First-principles data

At the r2SCAN level, RuSn2 [I4/mcm] shows a mean atomic volume of 19.6 Å³ per atom. Experiment gives it a volume of 19.37 Å³/atom (diffraction).
At the r²SCAN+rVV10 level, thortveitite (scandium disilicate) shows an electron DOS mass of 2.03 m_0, a density of states effective mass of holes m_dh of 5.72 m_0, a closest approach in energy of the next band to the lowest conduction band in the vicinity of the CBM of 0.57 eV, a lightest principal electron mass of 1.84 m_0, a largest principal value of the conduction-band effective mass tensor of 2.56 m_0 and an energy of the lowest opposite-spin conduction state above the conduction band minimum of 0.00 eV.